First-principles data

At the DFT-PBEsol level, orthorhombic SiGe (Pnnm) shows a Hill shear modulus of 56.30 GPa, a Young's modulus (Voigt–Reuss–Hill average) of 137.3 GPa, a ν_VRH of 0.219, an empirically estimated Vickers hardness of 8.501 GPa and a polycrystalline longitudinal sound velocity of 6.304 km/s.

According to hybrid DFT (HSE06), tetragonal RbAgC₂ (rubidium silver carbide) (P4/mmm) has a computed E_g of 3.64 eV.

According to GW (G0W0 from r2SCAN), NaLiAl2O4 (R-3m) (1 + 1 superlattice) has a computed E_g of 8.54 eV.

According to DFT-PBEsol, stannite SnMnCu₂S₄ has an average volume per atom of 19.6 Å3/atom.

At the hybrid DFT (HSE06) level, trigonal CsScCdI₆ (cesium scandium cadmium iodide) (P312) shows an elastic tensor component C13 of 6.77 GPa, an elastic tensor component C33 of 10.28 GPa, an elastic tensor component C44 of 3.50 GPa, a ν_VRH of 0.326, a polycrystalline longitudinal sound velocity of 1.970 km/s and a shear sound speed (polycrystalline) of 1.000 km/s.

At the GFN1-xTB (tight binding) level, rhombohedral AlGa₂BAs₄ (R3m) shows a wavenumber of the lowest-lying optical phonon at the Brillouin zone centre (negative if imaginary) of 36.80 1/cm.

At the DFT (LDA) level, Mg4ZnCdO6 (C2/m) shows an average volume per atom of 9.8 Å3/atom.

At the HISS level, tetragonal Hf-Rh-Au compound Hf₂RhAu₃ (P4mm) shows a wavenumber of the lowest-lying optical phonon at the Brillouin zone centre (negative if imaginary) of 72.74 1/cm.

At the PET-MAD-S 1.6 (machine-learned potential) level, monoclinic Sn₂Ge₃S₂Te₃ (Cm) (uniaxial [100] strain of -1%) shows a wavenumber of the lowest-lying optical phonon at the Brillouin zone centre (negative if imaginary) of 38.10 1/cm.

According to PET-OMat-S (machine-learned potential), In3Ga4NAs6 (Cm) has an average volume per atom of 24.0 Å3/atom.

At the DFT (r2SCAN) level, MgZnInSn (P3m1) shows a ρ of 5.573 g/cm^3, a mean NN distance of 2.773 angstrom, a lattice parameter a of 4.427 angstrom, a cell parameter along the c axis of 5.674 angstrom and a ⟨d⟩ from the Zn site to its 8 NNs of 2.778 angstrom.

According to HISS+SOC, monoclinic BaNb₂O₆ (barium niobium oxide) (C2/m) (-2.4% [001] uniaxial strain, lateral dimensions fixed) has a wavenumber of the lowest-lying optical phonon at the Brillouin zone centre (negative if imaginary) of 86.41 1/cm.

According to PET-OMAD-S (machine-learned potential), monoclinic Ag₂GeS₃ (Cc) (biaxial ε_∥ = +1%, (010) plane) has an energy relative to the unstrained structure of 1.113 meV per atom and a mean in-plane stress (negative in compression) of 0.822 GPa.

At the PET-OMAD-S (machine-learned potential) level, In2GaAs3 (Imm2) shows an average lattice thermal conductivity at 300 K of 12.93 W/(m·K) and an average lattice thermal conductivity of the isotopically pure crystal at 300 K of 12.96 W/(m·K).

According to WC, orthorhombic Pt-Co compound PtCo₂ (Cmcm) has a net magnetic moment μ of 1.29 μ_B/atom.

At the DFT (r2SCAN) level, hexagonal NaTe (sodium telluride) (P6₃/mmc) shows an average volume per atom of 32.1 Å3/atom.

At the BLYP level, rocksalt SnTe (Fm3̄m) (uniaxial [110] strain of +2%) shows an energy relative to the unstrained structure of 2.098 meV per atom and a stress along the uniaxial loading direction (positive for tension) of 0.935 GPa.

According to PET-OMat-S (machine-learned potential), rhombohedral GaInPSb (R3m) (uniaxial [0001] strain of +3.6%) has an average volume per atom of 28.8 Å3/atom.

According to hybrid DFT (HSE06), monoclinic In₂CdGeSbAs₃ (Cm) has a computed lowest direct bandgap of 0.282 eV.

At the DFT-PBEsol level, orthorhombic Cr-Mo-Co-Zn compound CrMo₂Co₆Zn₃ (Cmmm) (remark: without LO-TO splitting) shows a highest-frequency Γ mode without LO–TO splitting of 298 1/cm.

According to DFT-PBEsol, CuMg2GaS4 (I-4) has an enthalpy of formation of -1.00 eV atom⁻¹.

At the MS0 level, rhombohedral FrRb₂Ag₃As₂ (francium rubidium silver arsenide) (R3̄m) (in the FrRb₂Ag₃Sb₂ lattice) shows a computed lowest direct bandgap of 1.643 eV.

According to MACE-MPA-0 (machine-learned potential), monoclinic GaScCdSe₂Te₂ (C2) has an incompressibility of 23 GPa.

According to r2SCAN+D3(BJ), cinnabar-type HgSe (P3₂21) (biaxial ε_∥ = +1.5%, (112̄0) plane) has an average volume per atom of 26.9 Å3/atom. As measured, unstrained HgSe (F-43m) has a volume of 28.15 Å³/atom (diffraction).